First-principles data

LAK run on monoclinic Ge7Se6Te [No. 12], 3 GPa finished: volume = 23.6 Å³/atom
DFT-PBE run on rhombohedral SiGe [No. 160] finished: volume = 22.5 Å³/atom
DFT-PBEsol run on monoclinic Ga3AlN2P2 [No. 8] finished: volume = 15.2 Å³/atom
DFT-PBEsol run on B2 MgY [No. 221] finished: volume = 26.5 Å³/atom; vs experiment: volume = 27.65 Å³/atom (diffraction)
DFT-PBEsol run on tetragonal TlAgSe [No. 123], 15 GPa finished: volume = 22.3 Å³/atom; vs experiment: TlAgSe (Pnma) at ambient pressure: volume = 25.11 Å³/atom (diffraction)
DFT-PBE run on rhombohedral Ag2CoO2 [No. 166] finished: volume = 12.2 Å³/atom
PET-OMAD-S (machine-learned potential) run on CuInO2 [R3m], +0.75% uniaxial strain along [11-20] finished: volume = 13.5 Å³/atom; vs experiment: unstrained CuInO2 (R-3m): volume = 13.60 Å³/atom (diffraction)
DFT-PBEsol run on SnGeTe2 [P2/m], P2/m order finished: volume = 28.4 Å³/atom
SevenNet-l3i5 (machine-learned potential) run on 6H-SiC, +1% (0001) biaxial strain finished: volume = 10.7 Å³/atom; vs experiment: unstrained SiC (6-layer polytype, P63mc): volume = 10.36 Å³/atom (diffraction)
DFT-PBE run on CsRbSnI6 [F-43m], +2.25% uniaxial strain along [111] finished: volume = 49.2 Å³/atom
DFT-PBEsol run on tetragonal Cs2CrCl4 [No. 139] finished: volume = 29.7 Å³/atom
DFT-PBE run on Ni2GaBi [Pmn21], -1.6% biaxial strain in the (001) plane finished: volume = 16.2 Å³/atom
DFT-PBEsol run on cubic LiIn3 [No. 221] finished: volume = 22.6 Å³/atom
DFT-r2SCAN run on trigonal MgZnO2 [No. 156], uniaxial strain ε = +3% along [11-20] finished: volume = 11.9 Å³/atom
DFT-r2SCAN run on tetragonal PdAuPb4 [No. 97] finished: volume = 25.0 Å³/atom
DFT-PBE run on orthorhombic Dy11V4Hg9 [No. 65] finished: volume = 24.7 Å³/atom
DFT-PBEsol run on wurtzite GaAs [P63mc] finished: volume = 23.0 Å³/atom; vs experiment: GaAs (F-43m): volume = 22.59 Å³/atom (diffraction)
SevenNet-0 (machine-learned potential) run on hexagonal Ca3Ag3SbPAs [No. 174], -1% (0001) biaxial strain finished: volume = 22.2 Å³/atom
CHGNet 0.3.0+D3(BJ) (machine-learned potential) run on rhombohedral Bi2S3 [No. 166], uniaxial strain ε = -2% along [11-20] finished: volume = 25.2 Å³/atom; vs experiment: unstrained Bi2S3 (Pnma): volume = 25.11 Å³/atom (diffraction)
DFT-PBEsol run on rhombohedral Sb, uniaxial strain ε = +2.4% along [0001] finished: volume = 30.3 Å³/atom; vs experiment: unstrained Sb (R-3m): volume = 30.14 Å³/atom (diffraction)
DFT-PBE run on Sn2BiTaO6 [Pmm2] finished: volume = 17.3 Å³/atom
DFT-PBEsol run on Sn7Ge [P-43m] finished: volume = 33.5 Å³/atom
PBE+D3(BJ) run on trigonal Hf2Se3Te [No. 156] finished: volume = 25.4 Å³/atom
PET-OMAD-S+D3(BJ) (machine-learned potential) run on rhombohedral SnSi4C5 [No. 160], -1.5% (0001) biaxial strain finished: volume = 10.9 Å³/atom
DFT-PBEsol run on rhombohedral GeSe [R3m] finished: volume = 21.8 Å³/atom; vs experiment: GeSe (Pnma): volume = 22.57 Å³/atom (diffraction)
DFT-PBE run on orthorhombic Co2IrSi6 [No. 71] finished: volume = 13.7 Å³/atom
DFT-PBEsol run on orthorhombic InGaSTe [No. 69], 1 GPa (remark: doubtful: the k-mesh, or the interpolation on it, may be too coarse) finished: volume = 24.2 Å³/atom
GFN1-xTB (tight binding) run on orthorhombic Ga4P3As [No. 38] finished: volume = 22.8 Å³/atom
MACE-MPA-0 (machine-learned potential) run on monoclinic K2PbSiTe4 [No. 12], -1.5% (001) biaxial strain finished: volume = 33.4 Å³/atom
WC run on rhombohedral NbMoCN [No. 160], -1% (0001) biaxial strain finished: volume = 10.6 Å³/atom
DFT-r2SCAN run on PbBiSbTe4 [I-4m2] finished: volume = 35.9 Å³/atom
PBEsol+D3(BJ) run on In2Te2S [R-3m] finished: volume = 25.4 Å³/atom